orthorhombic Tb2SnS5 [Pbam]
functional: r2SCAN+rVV10
heat of formation: -1.73 eV atom⁻¹

monoclinic Rb8Na16Sb8TeSe31(110) slab [Cm]
functional: r2SCAN
surface energy γ: 0.25 J/m^2

Na2PdSe2 [Cmc21]
functional: optB86b-vdW
density ρ: 4.60 g/cm^3
energy above the convex hull of competing phases: -34 meV/atom

monoclinic ScMo2O6(20-1) slab [P21/c]
functional: r2SCAN
surface energy γ: 1.31 J/m^2

cubic V7Ga [Im-3m]
functional: r2SCAN
density ρ: 6.48 g/cm^3
cohesive energy (E_coh): 4.56 eV atom⁻¹
density of states at the Fermi energy: 0.944 per eV per atom

orthorhombic SrSnO2 [Pmmn]
functional: HSE06
calculated smallest direct gap: 1.89 eV

orthorhombic KGeON [Pca21]
functional: r2SCAN+rVV10
net magnetization: 0.00 μ_B/atom

laurite (RuS2)
functional: r2SCAN+rVV10
shear modulus of elasticity: 134 GPa
Young's modulus (Y): 326 GPa

Gd8MnAl7O24 [P-1]
functional: HSE06
calculated band-gap energy: 3.15 eV

rhombohedral BiFeO3
functional: r2SCAN+rVV10
density ρ: 8.48 g/cm^3
energy above the convex hull of competing phases: -2 meV/atom
cohesive energy (E_coh): 4.75 eV atom⁻¹
measured: density = 8.37 g/cm³

Rb2SiTe5 [I4/mcm]
functional: r2SCAN+rVV10
bulk modulus K: 20 GPa

rhombohedral Hf3N(11-23) slab [R-3c]
functional: r2SCAN
remark: on (11−23), next to Hf
r²SCAN co-adsorption energy of adjacent H2O fragments: -3.50 eV

trigonal BiGeTe3 [P-31m]
functional: r2SCANh
calculated smallest direct gap: 1.17 eV
density ρ: 6.18 g/cm^3
energy above the convex hull of competing phases: -39 meV/atom

Cu2GeSeS2 [Cmc21]
functional: r2SCAN
heat of formation: -0.37 eV atom⁻¹

tetragonal Th2Cu2Sn [P4/mbm]
functional: r2SCAN
V/N: 22.8 Å3/atom

M-type LuTaO4 [C2/c], Ta_i
functional: r2SCAN, against HSE06's band edges
donor transition level below the conduction band minimum: 1.29 eV
acceptor level position above Ev: 4.63 eV
depth of the deepest CTL from the closest band edge: 2.84 eV

orthorhombic Ca4N2S [Cmcm]
functional: GW (G₀W₀@r2SCAN)
calculated band-gap energy: 2.10 eV

tetragonal TiMoN2 [P4/mmm]
functional: r2SCAN
bulk modulus K: 287 GPa

orthorhombic SrGa2B2O7 [Cmcm]
functional: HSE06
V/N: 11.8 Å3/atom
measured: volume = 11.67 Å³/atom (diffraction)

K2Te [Fm-3m]
functional: r2SCAN
density ρ: 2.50 g/cm^3
energy above the convex hull of competing phases: -180 meV/atom
cohesive energy (E_coh): 2.55 eV atom⁻¹
measured: density = 2.52 g/cm³ (fluorite, pycnometric), cohesive energy = 2.52 eV per atom (heats of formation)

orthorhombic RbTb2Ag3Te5(021) slab [Cmcm]
functional: r2SCAN+rVV10
surface energy γ: 0.46 J/m^2

KBiTe2 [R-3m]
functional: r2SCAN
lowest antisite pair formation energy: 1.19 eV

cubic Li6MnCl8 [Fm-3m]
functional: r2SCAN+U
density ρ: 2.31 g/cm^3
energy above the convex hull of competing phases: 3 meV/atom

monoclinic V16NSe15 [Cm]
functional: r2SCAN
shear modulus of elasticity: 48 GPa
Young's modulus (Y): 123 GPa

zinc-blende SiC, In_Si
functional: r2SCAN, against HSE06's band edges
acceptor level position above Ev: 0.59 eV
depth of the deepest CTL from the closest band edge: 0.59 eV

monoclinic Hg2BeTe3 [Cc]
functional: the study of doping limits (r2SCAN+rVV10, against HSE06's band edges)
lowest Fermi level attainable by p-type doping, referenced to the VBM: -0.44 eV
upper limit of the Fermi level under n-type doping, measured down from the CBM: 0.32 eV
doping limit (lesser of n-type and p-type): -0.44 eV

monoclinic NbO2F [Cc]
functional: r2SCAN+rVV10
net magnetization: 0.00 μ_B/atom

cubic Zn4TeSe3 [P-43m]
functional: HSE06+D3
calculated smallest direct gap: 2.17 eV
calculated band gap with SOC: 1.97 eV
density ρ: 5.54 g/cm^3
energy above the convex hull of competing phases: 19 meV/atom

LaGdO2 [R-3m], (10-14) surface
functional: the study of adsorption in HSE06 (starting from r2SCAN's structures)
ΔE_ads(CO) at the HSE06 level: -0.98 eV

MoAl2 [Fddd], (011) surface
functional: the study of adsorption in HSE06+D4 (starting from r2SCAN's structures)
adsorption energy of hydrogen from HSE06 with the D4 dispersion correction: -1.09 eV
adsorption energy of sulfur from HSE06 with the D4 dispersion correction: -2.65 eV
hydrogen adsorption energy minus sulfur adsorption energy using HSE06 with the D4 dispersion correction: 1.56 eV

TaPt2 [Immm]
functional: r2SCAN
shear modulus of elasticity: 112 GPa
Young's modulus (Y): 297 GPa

hexagonal BaHfSi3O9 [P-6c2]
functional: HSE06
calculated band-gap energy: 6.48 eV